HSE06 run on Cd₃GeS₃Te [Amm2, #38], -3% (001) biaxial strain finished: V/N = 26 Å³ per atom
TASK run on C₆H₁₂O₆Re₂S₂ [P-1, #2], 2 GPa (remark: doubtful) finished: directionally averaged hole effective mass (harmonic mean) = 3.729 m₀
PBEsol run on ordered ZnGe₀.₅Sn₁.₅O₃ [Cm, #8] finished: E_f = -1.2 eV/atom
HSE12s run on Ga₄Pd₂Sc [R-3m, #166] finished: DOS near EF (about ±0.2 eV) = 0.290 states/eV per atom
BEEF-vdW run on PtFe6Ni7 [P4/mmm] finished: DOS near EF (about ±0.4 eV) = 0.845 states/eV per atom, spin polarisation of the electronic states near the Fermi level = -44.99 %, maximum local spin moment = 2.652 μB
rev-vdW-DF2 run on Pt₂MoSe₃Te₃ [P3m1, #156] finished: E_f = -0.2 eV/atom
AM05 run on Ru₄Co₈Nb₃Hf [Pm-3m, #221] finished: DOS near EF (about ±0.4 eV) = 1.514 states/eV per atom, spin polarisation of the electronic states near the Fermi level = -47.13 %, maximum local spin moment = 1.162 μB
HSE06 run on K2AgAuCl5F [Fmm2] finished: calculated density = 3.490 g/cm3, average nearest-neighbor distance ⟨dNN⟩ = 2.497 Å, unit-cell edge length a = 10.21 Å, cell parameter along the b axis = 11.25 Å, cell length c = 9.597 Å, mean distance d_avg of the 12 nearest atoms from the K site = 3.682 Å
MACE-MPA-0 (machine-learned potential) run on BiSnPd₂Au [P3m1, #156] finished: lowest q = 0 optical phonon frequency ν_opt (minus sign if imaginary) = 44.61 cm⁻¹
PBEsol run on TlCuPtSc [F-43m, #216] finished: E_f = -0.4 eV/atom
r2SCAN+D3(BJ) run on N [P-1] finished: me* = 1.31 m₀
LDA run on ordered Hg₀.₅Mg₀.₅Se [Pmmn, #59] finished: DOS near EF (about ±0.2 eV) = 0.200 states/eV per atom
HSEsol run on RhNiP [P4/nmm] finished: computed energy gap = 0.0 eV
r2SCAN run on AgCuPt₂Mn₄ [C222, #21] finished: unit-cell edge length a = 5.385 Å, cell parameter along the b axis = 8.045 Å, cell length c = 5.392 Å, calculated density = 11.11 g/cm3, average nearest-neighbor distance ⟨dNN⟩ = 2.662 Å
PBEsol+SOC run on In₄Co [Im-3m, #229] finished: magnetic moment per atom = 0.2 μB/atom
SevenNet-0 (machine-learned potential) run on CuAg₇ [C2/m, #12] finished: isotropic shear modulus μ (Hill approximation) = 16.95 GPa, Young's modulus (Voigt–Reuss–Hill average) = 47.91 GPa, ν_VRH = 0.414, aggregate compressional wave velocity VP = 3.430 km s⁻¹, polycrystalline shear wave velocity = 1.316 km s⁻¹, Debye temperature from elastic wave velocities = 171.6 K
rVV10 run on C₈H₆O₂ [P2₁/c, #14] finished: V/N = 10 Å³ per atom
PET-OMat-S (machine-learned potential) run on Ru4Pt3 [I4/mmm] finished: V/N = 15 Å³ per atom
HSE06 run on Cu₇Si₂ [P-3m1, #164] finished: DOS near EF (about ±0.2 eV) = 0.182 states/eV per atom
rVV10 run on C15Bi2O15W3 [P-1], at 0.5 GPa (remark: doubtful: the cell isn't fully relaxed) finished: V/N = 16 Å³ per atom [observed: C15Bi2O15W3 (P-1) at ambient pressure: volume 17.61 Å³/atom (diffraction)]
HSE06 run on Sn₃Ta₂S₂Se₈ [P3m1, #156] finished: DOS near EF (about ±0.4 eV) = 0.185 states/eV per atom
HISS run on Ni₂MgO₃ [Cmmm, #65], using the MgCu₂O₃ cell parameters (remark: doubtful: the run may have ended in a false, metastable or unconverged electronic or spin state) finished: maximum local spin moment = 0.024 μB
r2SCAN run on Ti2VMoC4 [C2/m] finished: DOS near EF (about ±0.2 eV) = 0.388 states/eV per atom, isotropic shear modulus μ (Hill approximation) = 216.3 GPa, Young's modulus (Voigt–Reuss–Hill average) = 523.3 GPa, ν_VRH = 0.209, aggregate compressional wave velocity VP = 9.794 km s⁻¹, polycrystalline shear wave velocity = 5.938 km s⁻¹
PBEsol+DMFT run on Sc2FeVO6 [R3], -2.4% biaxial strain in the (0001) plane finished: highest long-lived on-site d-electron moment in the paramagnetic (PM) phase = 4.708 μB, maximum equal-time d-shell moment = 4.738 μB